Simulation summary

compound  space group  system  functional  remark  result  expt.
SnNi4Sb12  Im-3, #204  -  r2SCAN+rVV10  -  enthalpy of formation -0.07 eV atom⁻¹  -
(20-1)-oriented Bi2InNa3 surface  P21/c, #14  -  r2SCAN+rVV10  -  surface energy 0.43 J m⁻²  -
Cd2GeTe4  I-4  -  DFT-HSE06  -  calculated smallest direct band-gap energy E_g,dir 1.32 eV; calculated E_gap with SO coupling 1.03 eV; ρ_calc 5.67 g cm⁻³; ΔE vs. competing phases 16 meV atom⁻¹  -
(10-1)-oriented MnK3O3 surface  P21/c, #14  -  r2SCAN+U  -  surface energy 0.42 J m⁻²  -
La8TaV7O32  P1  (111) surface  DFT-r2SCAN  -  surface energy 0.55 J m⁻²  -
Tl16Hg7RuTe16  P1  -  r2SCAN+rVV10  -  enthalpy of formation -0.20 eV atom⁻¹  -
AlKTe2  I4/mcm, #140  start: r²SCAN  G0W0@r2SCAN  -  lowest direct QP gap from one-shot GW starting from r2SCAN 3.14 eV; energy of the minimum direct gap above E_g in r²SCAN-based G₀W₀ 0.06 eV  -
GaPt3Na2  R-3m, #166  neutral platinum vacancy (V_Pt), platinum-rich environment  DFT-r2SCAN  -  energy of formation 1.64 eV  -
Hf3ZrO8  P-1  -  r2SCAN (on a learned potential's structures, which DFT didn't relax again where its forces were small, with any size correction from that potential's own relaxations)  -  interstitial Cu migration barrier along the lowest-energy path 1.808 eV  -
Ti3VC4  Cmmm  -  DFT-r2SCAN  -  elongation of the Wulff polyhedron 1.05; equilibrium morphology flatness 1; weighted surface energy of the Wulff shape 1.583 J m⁻²; energy of formation of a 5 nm nanocrystal -0.729 eV atom⁻¹; Wulff shape sphericity Ψ 0.81  -
AlGa2Pt2  P-3m1, #164  fluorine interstitial (F_i)  DFT-r2SCAN  -  E_bind (single F interstitial) 2.32 eV; relaxation volume of one F interstitial 6.4 Å3; F-induced change in net cell magnetic moment (one atom added) 0.00 μB  -
Zn3Hf  P63/mmc, #194  -  DFT-r2SCAN  -  enthalpy of formation -0.23 eV atom⁻¹  -
In2TeSe  P-6m2  -  HSE06+D3  -  total magnetic moment per atom 0.00 μB/atom  -
HgMgO2  R-3m, #166  -  HSE06 with spin-orbit coupling where it matters, over all directions  -  electron band mass 0.44 m0  -
Ca11MgO12F12  P1, #1  -  DFT-r2SCAN  -  bulk modulus B_0 93 GPa  -
AlGaMgO4  P4122, #91  -  DFT-HSE06  -  calculated smallest direct band-gap energy E_g,dir 5.58 eV; calculated E_gap with SO coupling 5.57 eV  -
(121)-oriented CdMgPbO4 surface  Imma, #74  on: cation  DFT-r2SCAN  with the H2O and NH3 split  E_ads(H2O) − E_ads(NH3) on a metal or metalloid ion -0.47 eV  -
CrSe2  P-3m1, #164  -  r2SCAN+rVV10  -  enthalpy of formation -0.65 eV atom⁻¹  -
ZnPt3B  P-62m, #189  -  DFT-r2SCAN  -  calculated E_gap 0.00 eV  -
Pd3Na2O4  Immm, #71  -  r2SCAN+rVV10  -  total magnetic moment per atom 0.00 μB/atom  -
Zr2CN  R-3m, #166  pH: 1  a Pourbaix diagram (r2SCAN, with tabulated energies of ions and oxides)  -  Gibbs free energy relative to the stable Pourbaix phases at 0.3 V and pH 1 2.37 eV atom⁻¹; fraction of atoms, not counting oxygen and hydrogen, that pass into solution or the gas phase at pH 1 and a potential of 0.3 V 50 %; Pilling–Bedworth ratio for the O-containing solids formed at pH 1 and 0.3 V 1.4  -
corundum (Al2O3)  -  -  DFT-r2SCAN  -  bulk modulus B_0 256 GPa  bulk modulus 251 GPa (corundum, adiabatic)
C40 CrSi2  -  -  r2SCAN+rVV10  -  calculated E_gap 0.57 eV  band gap 0.35 eV (C40 hexagonal, indirect)
AlGa2InO6  C2/m, #12  -  r2SCAN+rVV10  -  enthalpy of formation -2.35 eV atom⁻¹  -
rock-salt NbC  Fm-3m, #225  -  DFT-r2SCAN  -  volume per atom 11.2 Å³/atom  volume 11.16 Å³/atom (diffraction)
NdPt  Pnma  -  DFT-r2SCAN  -  volume per atom 24.1 Å³/atom  NdPt (Cmcm): volume 23.51 Å³/atom (diffraction)
(100)-oriented VYO3 surface  Pnma, #62  -  HSE06, as a correction to r2SCAN+rVV10  about 0.8 eV less on a face of like energy  ionisation potential at the HSE06 level 4.90 eV; HSE06 electron affinity of the most stable surface 2.57 eV  -
GaCoZr  Imma, #74  neutral zirconium vacancy (V_Zr), zirconium-rich environment  DFT-r2SCAN  -  energy of formation 2.17 eV  -
Mg2Eu2Ca2N  I41/amd, #141  -  r2SCAN+rVV10  -  ρ_calc 3.82 g cm⁻³; ΔE vs. competing phases 39 meV atom⁻¹; E_coh 2.98 eV atom⁻¹; DOS at the Fermi level 1.12 per eV per atom  -
Pb3O4  P42/mbc  interstitial H  r2SCAN, against HSE06's band edges  -  donor ionization energy 0.45 eV; ionisation energy of the defect's deepest level with respect to the closer band edge 0.45 eV; acceptor level above the VBM 1.64 eV; formation energy of H_i⁺ at the VBM relative to H2 gas -1.11 eV  -
Ta2Sr2O7  Cmcm, #63  -  DFT-HSE06  -  calculated E_gap 4.50 eV  band gap 4.6 eV
Mg5SeS4  I4/mmm, #139  -  r2SCANh  -  volume per atom 18.1 Å³/atom  -